At the GGA-PBEsol level, α-diplatinum silicide (at p = 6 GPa) shows a softest optical mode frequency at q = 0 (negative if unstable) of 146.7 cm-1, a basal-plane resistivity due to electron-phonon scattering at room temperature of 4.389 μΩ·cm, a phonon-limited electrical resistivity ρc at room temperature of 3.271 μΩ·cm, an electron-phonon coupling strength λ of 0.261 and an average distance an electron travels between collisions at room temperature of 38.57 nm. When Pt2Si (I4/mmm) is measured, the resistivity is 35.2 μΩ cm (film, 295 K, four-point probe).